{"formula": "monoclinic ThTeIF", "sg": "P21/m, no. 11", "xc": "r2SCAN+D4", "average volume per atom [Å³/atom]": 31.2}
{"formula": "tetragonal DyCoSi3", "sg": "I4mm, no. 107", "xc": "r²SCAN", "average volume per atom [Å³/atom]": 15.4}
{"formula": "orthorhombic NbIrSn", "sg": "Pnma, no. 62", "xc": "r²SCAN", "average volume per atom [Å³/atom]": 18.7}
{"formula": "rhombohedral rhodium oxyhydroxide (RhO2H)", "sg": "R-3m, no. 166", "xc": "r2SCAN+rVV10", "average volume per atom [Å³/atom]": 9.1}
{"formula": "rhombohedral Co2Ni2As3Te2", "sg": "R3m, no. 160", "xc": "r²SCAN", "average volume per atom [Å³/atom]": 17.5}
{"formula": "triclinic InTiSBr5", "sg": "P-1, no. 2", "xc": "r2SCAN+rVV10", "average volume per atom [Å³/atom]": 28.5}
{"formula": "tetragonal Cu2Ge5Te4Se8", "sg": "I-4, no. 82", "xc": "r²SCAN", "average volume per atom [Å³/atom]": 27.6}
{"formula": "orthorhombic TcRhAlSi", "sg": "Pmma, no. 51", "xc": "r²SCAN", "average volume per atom [Å³/atom]": 13.0}
{"formula": "LaThTe6", "sg": "Amm2", "xc": "vdW-DF3-opt2", "average volume per atom [Å³/atom]": 31.6}
{"formula": "rhombohedral lead hafnate (PbHfO3)", "sg": "R3c, no. 161", "xc": "r²SCAN", "average volume per atom [Å³/atom]": 14.2, "measured": "PbHfO3 (Pbam): volume 13.97 Å³/atom (diffraction)"}
{"formula": "CdO", "sg": "Fm-3m", "xc": "r²SCAN", "average volume per atom [Å³/atom]": 13.0, "measured": "volume 12.94 Å³/atom (diffraction)"}
{"formula": "tetragonal GdY2Cd3", "sg": "P4/mmm, no. 123", "xc": "r²SCAN", "average volume per atom [Å³/atom]": 26.3}
{"formula": "trigonal potassium hexafluoroplumbate (K2PbF6)", "sg": "P-3m1, no. 164", "xc": "r2SCAN+rVV10", "average volume per atom [Å³/atom]": 15.4}
{"formula": "orthorhombic KAgCa2Cl6", "sg": "Pmc21, no. 26", "xc": "r2SCAN+rVV10", "average volume per atom [Å³/atom]": 26.0}
{"formula": "tetragonal HfCl2F2", "sg": "I4/mmm, no. 139", "xc": "r²SCAN", "average volume per atom [Å³/atom]": 25.1}
{"formula": "ReAlSi", "sg": "Pnma", "xc": "r²SCAN", "average volume per atom [Å³/atom]": 13.4}
{"formula": "monoclinic magnesium metavanadate (MgV2O6)", "sg": "C2/m, no. 12", "xc": "PBE0", "average volume per atom [Å³/atom]": 13.2, "measured": "volume 11.28 Å³/atom (diffraction)"}
{"formula": "rhombohedral CsKSi2H6", "sg": "R-3m, no. 166", "xc": "PBE", "average volume per atom [Å³/atom]": 21.8}
{"formula": "CsNa", "sg": "Fd-3m", "xc": "r2SCAN+rVV10", "average volume per atom [Å³/atom]": 64.4}
{"formula": "cubic LiRuGa2", "sg": "Fm-3m, no. 225", "xc": "r²SCAN", "average volume per atom [Å³/atom]": 13.5, "measured": "volume 14.03 Å³/atom (diffraction)"}
{"formula": "cubic La2PtIn", "sg": "Fm-3m, no. 225", "xc": "PBE", "average volume per atom [Å³/atom]": 27.9}
{"formula": "hexagonal Ba3CaPo2S3", "sg": "P63/mcm, no. 193", "xc": "r²SCAN", "average volume per atom [Å³/atom]": 33.3}
{"formula": "cubic HoAuPb", "sg": "F-43m, no. 216", "xc": "r²SCAN", "average volume per atom [Å³/atom]": 25.7, "measured": "volume 25.27 Å³/atom (diffraction)"}
{"formula": "orthorhombic Cu3CdZnIn", "sg": "Pmma, no. 51", "xc": "r²SCAN", "average volume per atom [Å³/atom]": 14.9}